{"formula": "scandium aluminum nitride (ScAlN2)", "sg": "P-4m2", "case": "(100) biaxial strain, ε = +1.5%", "xc": "GW (G₀W₀@PBE)", "computed smallest direct gap [eV]": 4.000}
{"formula": "alpha-AlF3", "case": "+3% equibiaxial strain in (0001), other strain components zero", "xc": "PBEsol+D3", "computed smallest direct gap [eV]": 7.428, "experimental value": "unstrained AlF3 (R-3c): band gap 11.0 eV (approximate value)"}
{"formula": "wurtzite ZnS", "case": "(0001) biaxial strain, ε = -1%", "xc": "DFT-PBEsol", "computed smallest direct gap [eV]": 2.165, "experimental value": "unstrained ZnS (2H, P63mc): band gap 3.91 eV (2 K, gap at Gamma)"}
{"formula": "Janus SnSSe", "sg": "P3m1", "case": "+3% biaxial strain in the (0001) plane", "xc": "DFT-HSE06", "computed smallest direct gap [eV]": 1.257}
{"formula": "diamond (C)", "case": "P = 12 GPa", "xc": "GW (G₀W₀@PBE)", "computed smallest direct gap [eV]": 7.461, "experimental value": "C (Fd-3m) at ambient pressure: smallest direct gap 7.3 eV (ultraviolet reflectance with Kramers-Kronig analysis)"}
{"formula": "NaNCO", "sg": "R3m", "case": "(0001) biaxial strain, ε = +0.75%", "xc": "PBE0@PBE", "computed smallest direct gap [eV]": 6.881}
{"formula": "GaAlSb2", "sg": "P-4m2", "xc": "PBE0", "computed smallest direct gap [eV]": 1.810}
{"formula": "TiGeO4", "sg": "Cmmm", "xc": "DFT-PBEsol", "remark": "doubtful", "computed smallest direct gap [eV]": 1.265}
{"formula": "zincite (ZnO)", "case": "+3.6% equibiaxial strain in (0001), other strain components zero", "xc": "HSE06+D3(BJ)", "computed smallest direct gap [eV]": 2.385, "experimental value": "unstrained ZnO (wurtzite, P63mc): band gap 3.37 eV (bulk)"}
{"formula": "half-Heusler NiHfSi", "xc": "DFT-HSE06", "computed smallest direct gap [eV]": 1.604}
{"formula": "marcasite-type FeSe2", "sg": "Pnnm", "case": "P = 4 GPa", "xc": "DFT-HSE06", "computed smallest direct gap [eV]": 2.104}
{"formula": "PbFCl-type LaSF", "case": "(001) biaxial strain, ε = +1.5%", "xc": "DFT-PBEsol", "computed smallest direct gap [eV]": 1.366, "experimental value": "unstrained LaSF (P4/nmm): band gap 2.8 eV (optical absorption edge)"}
{"formula": "HT-CoLiO2", "case": "(0001) biaxial strain, ε = +1.5%", "xc": "DFT-PBE", "computed smallest direct gap [eV]": 1.130}
{"formula": "GaAlN2", "sg": "R3m", "case": "+1.6% biaxial strain in the (0001) plane", "xc": "PBE0@PBE", "computed smallest direct gap [eV]": 4.473}
{"formula": "lithium zinc phosphide (LiZnP)", "sg": "F-43m", "case": "P = 12 GPa", "xc": "DFT-r2SCAN", "computed smallest direct gap [eV]": 2.961}
{"formula": "wurtzite InN", "sg": "P63mc", "case": "+2.4% uniaxial strain along [11-20]", "xc": "DFT-r2SCAN", "remark": "doubtful: the gap is so narrow that the bands may be crossed or inverted", "computed smallest direct gap [eV]": 0.055, "experimental value": "unstrained InN (wurtzite, P63mc): band gap 0.7 eV (298 K, approximate)"}
{"formula": "zinc blende AlP", "case": "+2% equibiaxial strain in (001), other strain components zero", "xc": "PBE0", "computed smallest direct gap [eV]": 4.498, "experimental value": "unstrained AlP (F-43m): smallest direct gap 3.62 eV"}
{"formula": "Mg2SiO4", "sg": "Fd-3m", "case": "(001) biaxial strain, ε = -0.8%", "xc": "DFT (LDA)", "computed smallest direct gap [eV]": 5.077, "experimental value": "unstrained Mg2SiO4 (forsterite, Pnma): optical gap 7.5 eV (single crystal, onset of absorption, possibly excitonic, band gap may be higher, optical transmission)"}
{"formula": "rubidium lithium sulfide (RbLiS)", "sg": "P4/nmm", "xc": "GW (G₀W₀@PBE)", "computed smallest direct gap [eV]": 4.687}
{"formula": "indium aluminum nitride (In2AlN3)", "sg": "P-3m1", "xc": "DFT-r2SCAN", "computed smallest direct gap [eV]": 1.668}
{"formula": "zinc-blende BP", "sg": "F-43m", "xc": "GW (G₀W₀@PBE)", "computed smallest direct gap [eV]": 4.329, "experimental value": "BP (F-43m): smallest direct gap 4.25 eV (film, photo- and electroreflectance)"}
{"formula": "wurtzite MgS", "sg": "P63mc", "xc": "HSE06@PBE", "computed smallest direct gap [eV]": 4.489}
{"formula": "scandium indium nitride (ScInN2)", "sg": "R3m", "xc": "r²SCAN+rVV10", "computed smallest direct gap [eV]": 1.658}
{"formula": "AlGaBAs3", "sg": "P3m1", "xc": "HSE03", "computed smallest direct gap [eV]": 0.787}
{"formula": "cadmium zinc telluride (CdZnTe2)", "sg": "P-4m2", "xc": "PBEsol0", "computed smallest direct gap [eV]": 2.311}
{"formula": "calcium zinc phosphide (CaZn2P2)", "sg": "P-3m1", "case": "uniaxial ε_[0001] = -3%, ε⊥ = 0", "xc": "HSE06@PBE", "computed smallest direct gap [eV]": 1.681}
{"formula": "Ga2AlP2Sb", "sg": "I-4m2", "xc": "HSE06@PBE", "computed smallest direct gap [eV]": 1.201}
{"formula": "zinc blende ZnTe", "case": "P = 4 GPa", "xc": "DFT-PBEsol", "computed smallest direct gap [eV]": 1.582, "experimental value": "ZnTe (F-43m) at ambient pressure: band gap 2.26 eV"}
{"formula": "NaCl-type NaBr", "xc": "GLLB-SC", "computed smallest direct gap [eV]": 7.890, "experimental value": "band gap 7.5 eV (rock-salt, approximate)"}
{"formula": "Cd2SSe", "sg": "P-4m2", "xc": "SCAN", "computed smallest direct gap [eV]": 1.149}
{"formula": "SiGe", "sg": "Pmma", "case": "(001) biaxial strain, ε = -1.5%", "xc": "DFT-HSE06", "computed smallest direct gap [eV]": 1.238}
{"formula": "wurtzite ZnSe", "xc": "B3LYP", "computed smallest direct gap [eV]": 2.806, "experimental value": "band gap 2.8 eV (wurtzite, 0 K, direct)"}